YSbTe (space group P4/nmm) | DFT (r2SCAN) | magnetization M 0.00 μB/atom
CsYHgTe3 (space group Cmcm, No. 63), gap: own, wavelength: 2000, thickness: 500 | r²SCAN+rVV10 | calculated optical absorption edge minus bandgap 0.19 eV | calculated Kane energy parameter of the lowest vertical band-to-band transition 1.10 eV | polarization-dependent absorption edge shift 0.37 eV | absorption coefficient at 2000 nm 0.00 per μm | maximum theoretical power conversion efficiency (PCE) of a solar absorber layer 500 nm thick 28.0 % | optical constant n at 2000 nm 2.82
Y2Se3Br (space group C2/m, No. 12) | r²SCAN, averaged at 300 K | ⟨m_h*⟩ 0.74 m0
Be3WN4 (space group Pmn21) | DD-r²SCANH with spin-orbit coupling | calculated energy band gap 4.52 eV
SmO2H (space group R-3m, No. 166) | DFT (r2SCAN) | theoretical density 5.79 g/cm³ | energy relative to the most stable decomposition products 157 meV per atom
chalcopyrite-type ZnSiP2 | time-dependent LDA | main EELS peak energy (TDDFT) 17.7 eV
3R-WSe2 | optB86b-vdW | magnetization M 0.00 μB/atom
RbCl3 (space group R-3m) | HSE06, on the structure from r²SCAN+rVV10, of the electrons alone, at long wavelengths | n (HSE06) 1.812 | HSE06 birefringence 0.709
NaGaBr4 (space group I41/a) | r²SCAN, of the electrons alone, at long wavelengths | birefringence Δn 0.029 | refractive index 1.798
YCu2 (space group Imma, No. 74) | DFT (r2SCAN) | magnetization M 0.00 μB/atom
LiPtBi (space group F-43m, No. 216) | r²SCAN+rVV10 | cell volume per atom 20.9 A^3/atom
ZrNbC2 (space group P63/mmc, No. 194) | isotropic Eliashberg theory in PBEsol | superconducting T_c within the isotropic approximation to Eliashberg theory 27.5 K
AuGaPo2 (space group I-42d) | r²SCAN+rVV10 | formation energy from the elements -0.03 eV per atom
L21 Pd2MnIn | DFT (r2SCAN) | largest atom-resolved magnetic moment 4.22 μ_B | volume magnetization μ_0M 0.80 T | absolute value of the spin polarization at E_F 18 %; vs measured: ordered moment = 4.3 μB (powder, for Mn, neutron diffraction)
YNiRhPt3 (space group P-6m2, No. 187) | a learned potential, on a structure that the potential relaxed and DFT didn't | mean atomic volume of the structure optimised with a machine-learned potential and not with DFT 16.63 A^3/atom | energy of formation ΔE_f from a machine-learned interatomic potential at the geometry optimized with that potential rather than DFT -0.550 eV per atom | ML-potential decomposition energy (negative if stable, structure relaxed by the potential and not by DFT) 120 meV per atom
SrCuSi (space group P213, No. 198) | r²SCAN, for the best-conducting or the mean polarisation (remark: above a zero of ε1 at 0.11 eV that is too damped to count) | lowest plasmon energy (best-conducting or mean polarization) 12.68 eV
IrCuB (space group Fdd2, No. 43) | DFT (r2SCAN) | theoretical density 12.62 g/cm³ | energy relative to the most stable decomposition products -40 meV per atom | cohesion energy 5.95 eV per atom | N(E_F) 0.16 per eV per atom
TaNb2Pd2 (space group I4/mmm, No. 139) | DFT (r2SCAN) | magnetization M 0.00 μB/atom
ThIr2Zn3 (space group P6/mmm), element: Zn | PBEsol, harmonic | lowest Γ-point optical phonon frequency (PBEsol, negative if imaginary) 86 cm^-1 | highest zone-centre vibrational frequency in PBEsol neglecting LO–TO splitting 257 cm^-1 | lowest cell-doubling zone-boundary phonon frequency from PBEsol (imaginary frequencies given as negative) 44 cm^-1 | largest imaginary phonon frequency from PBEsol (shown as negative, 0 if none) 0 cm^-1 | PBEsol highest phonon frequency ω_max 257 cm^-1 | average phonon wavenumber in GGA-PBEsol 130 cm^-1
Ca3Zn2Ga2 (space group Immm, No. 71) | r²SCAN+rVV10 | magnetization M 0.00 μB/atom
ThOS (space group P4/nmm) | DFT (r2SCAN) | theoretical density 8.68 g/cm³ | energy relative to the most stable decomposition products -109 meV per atom; vs measured: density = 8.78 g/cm³ (PbFCl type, X-ray density)
BaNb2O5 (space group Cmmm, No. 65) | DFT (r2SCAN) | cell volume per atom 12.8 A^3/atom
Sc2UO6 (space group P-31m) | DFT (r2SCAN) | formation energy from the elements -3.56 eV per atom
Cs2AgNbTe4 (space group Fddd, No. 70) | r²SCAN+rVV10 | ε(0) 7.7